DFT results

Rb2Ge2O3 (I213) by a learned potential, harmonic, on a structure that the potential relaxed and DFT didn't => wavenumber of the lowest-lying q = 0 optical phonon computed with an ML potential (negative for an unstable mode) 78 cm^-1, highest Γ-point phonon frequency without LO-TO splitting (machine-learning potential) 727 cm^-1, lowest phonon frequency at cell-doubling wavevectors from a machine-learning potential (negative if imaginary) 44 cm^-1, frequency of the most unstable phonon mode with a machine-learned interatomic potential (negative, or 0 if all modes are stable) 0 cm^-1, phonon ω$_{max}$ (MLIP) 773 cm^-1, first moment of the normalised phonon DOS from a machine-learned potential 237 cm^-1
SnBa$_2$Cl$_6$ (No. 157) by PET-MAD, harmonic (on a structure that the potential relaxed and DFT didn't) => wavenumber of the lowest-lying q = 0 optical phonon computed with an ML potential (negative for an unstable mode) 53 cm^-1, highest Γ-point phonon frequency without LO-TO splitting (machine-learning potential) 244 cm^-1, lowest phonon frequency at cell-doubling wavevectors from a machine-learning potential (negative if imaginary) 19 cm^-1, frequency of the most unstable phonon mode with a machine-learned interatomic potential (negative, or 0 if all modes are stable) 0 cm^-1, phonon ω$_{max}$ (MLIP) 257 cm^-1, first moment of the normalised phonon DOS from a machine-learned potential 120 cm^-1
C$_3$H$_3$N$_3$Cl$_4$ (No. 5) by PET-MAD, harmonic (on a structure that the potential relaxed and DFT didn't) => wavenumber of the lowest-lying q = 0 optical phonon computed with an ML potential (negative for an unstable mode) 55 cm^-1, highest Γ-point phonon frequency without LO-TO splitting (machine-learning potential) 3173 cm^-1, lowest phonon frequency at cell-doubling wavevectors from a machine-learning potential (negative if imaginary) 25 cm^-1, frequency of the most unstable phonon mode with a machine-learned interatomic potential (negative, or 0 if all modes are stable) 0 cm^-1, phonon ω$_{max}$ (MLIP) 3174 cm^-1, first moment of the normalised phonon DOS from a machine-learned potential 801 cm^-1
Mg$_3$B$_5$H$_{21}$ (No. 9) by a learned potential, harmonic, on a structure that the potential relaxed and DFT didn't => wavenumber of the lowest-lying q = 0 optical phonon computed with an ML potential (negative for an unstable mode) 34 cm^-1, highest Γ-point phonon frequency without LO-TO splitting (machine-learning potential) 2499 cm^-1, lowest phonon frequency at cell-doubling wavevectors from a machine-learning potential (negative if imaginary) 19 cm^-1, frequency of the most unstable phonon mode with a machine-learned interatomic potential (negative, or 0 if all modes are stable) 0 cm^-1, phonon ω$_{max}$ (MLIP) 2501 cm^-1, first moment of the normalised phonon DOS from a machine-learned potential 1094 cm^-1
ZrOTe (No. 129) by PET-OMat, harmonic (on a structure that the potential relaxed and DFT didn't) => wavenumber of the lowest-lying q = 0 optical phonon computed with an ML potential (negative for an unstable mode) 69 cm^-1, highest Γ-point phonon frequency without LO-TO splitting (machine-learning potential) 515 cm^-1, lowest phonon frequency at cell-doubling wavevectors from a machine-learning potential (negative if imaginary) 21 cm^-1, frequency of the most unstable phonon mode with a machine-learned interatomic potential (negative, or 0 if all modes are stable) 0 cm^-1, phonon ω$_{max}$ (MLIP) 555 cm^-1, first moment of the normalised phonon DOS from a machine-learned potential 225 cm^-1
V$_2$LiO$_4$ (No. 51) by PET-OMat, harmonic (on a structure that the potential relaxed and DFT didn't) => wavenumber of the lowest-lying q = 0 optical phonon computed with an ML potential (negative for an unstable mode) -61 cm^-1, highest Γ-point phonon frequency without LO-TO splitting (machine-learning potential) 645 cm^-1, lowest phonon frequency at cell-doubling wavevectors from a machine-learning potential (negative if imaginary) -63 cm^-1, frequency of the most unstable phonon mode with a machine-learned interatomic potential (negative, or 0 if all modes are stable) -63 cm^-1, phonon ω$_{max}$ (MLIP) 652 cm^-1
Hg$_4$SeS$_3$ (No. 6) by PET-MAD, harmonic (on a structure that the potential relaxed and DFT didn't) => wavenumber of the lowest-lying q = 0 optical phonon computed with an ML potential (negative for an unstable mode) 27 cm^-1, highest Γ-point phonon frequency without LO-TO splitting (machine-learning potential) 340 cm^-1, lowest phonon frequency at cell-doubling wavevectors from a machine-learning potential (negative if imaginary) 14 cm^-1, frequency of the most unstable phonon mode with a machine-learned interatomic potential (negative, or 0 if all modes are stable) 0 cm^-1, phonon ω$_{max}$ (MLIP) 355 cm^-1, first moment of the normalised phonon DOS from a machine-learned potential 136 cm^-1
V$_4$Si$_2$O$_{11}$ (No. 1) by PET-OMat, harmonic (on a structure that the potential relaxed and DFT didn't) => wavenumber of the lowest-lying q = 0 optical phonon computed with an ML potential (negative for an unstable mode) 125 cm^-1, highest Γ-point phonon frequency without LO-TO splitting (machine-learning potential) 883 cm^-1, lowest phonon frequency at cell-doubling wavevectors from a machine-learning potential (negative if imaginary) 72 cm^-1, frequency of the most unstable phonon mode with a machine-learned interatomic potential (negative, or 0 if all modes are stable) 0 cm^-1, phonon ω$_{max}$ (MLIP) 968 cm^-1, first moment of the normalised phonon DOS from a machine-learned potential 432 cm^-1
NaF2 (P-1) by a learned potential, harmonic, on a structure that the potential relaxed and DFT didn't => wavenumber of the lowest-lying q = 0 optical phonon computed with an ML potential (negative for an unstable mode) 14 cm^-1, highest Γ-point phonon frequency without LO-TO splitting (machine-learning potential) 959 cm^-1, lowest phonon frequency at cell-doubling wavevectors from a machine-learning potential (negative if imaginary) 6 cm^-1, frequency of the most unstable phonon mode with a machine-learned interatomic potential (negative, or 0 if all modes are stable) 0 cm^-1, phonon ω$_{max}$ (MLIP) 963 cm^-1, first moment of the normalised phonon DOS from a machine-learned potential 228 cm^-1
SrCO$_3$ (No. 160) by PET-MAD, harmonic (on a structure that the potential relaxed and DFT didn't) => wavenumber of the lowest-lying q = 0 optical phonon computed with an ML potential (negative for an unstable mode) 131 cm^-1, highest Γ-point phonon frequency without LO-TO splitting (machine-learning potential) 1411 cm^-1, lowest phonon frequency at cell-doubling wavevectors from a machine-learning potential (negative if imaginary) 78 cm^-1, frequency of the most unstable phonon mode with a machine-learned interatomic potential (negative, or 0 if all modes are stable) 0 cm^-1, phonon ω$_{max}$ (MLIP) 1510 cm^-1, first moment of the normalised phonon DOS from a machine-learned potential 512 cm^-1; vs observed: SrCO3 (Pnma): highest zone-centre phonon 1546 cm⁻¹ (298 K, Raman spectroscopy)
CdKSb (No. 129), element: K by a learned potential, harmonic, on a structure that the potential relaxed and DFT didn't => wavenumber of the lowest-lying q = 0 optical phonon computed with an ML potential (negative for an unstable mode) 47 cm^-1, highest Γ-point phonon frequency without LO-TO splitting (machine-learning potential) 152 cm^-1, lowest phonon frequency at cell-doubling wavevectors from a machine-learning potential (negative if imaginary) 20 cm^-1, frequency of the most unstable phonon mode with a machine-learned interatomic potential (negative, or 0 if all modes are stable) 0 cm^-1, phonon ω$_{max}$ (MLIP) 159 cm^-1, first moment of the normalised phonon DOS from a machine-learned potential 100 cm^-1
CsNi3F12 (P-3) by PET-OMat, harmonic (on a structure that the potential relaxed and DFT didn't) => wavenumber of the lowest-lying q = 0 optical phonon computed with an ML potential (negative for an unstable mode) -22 cm^-1, highest Γ-point phonon frequency without LO-TO splitting (machine-learning potential) 587 cm^-1, phonon ω$_{max}$ (MLIP) 593 cm^-1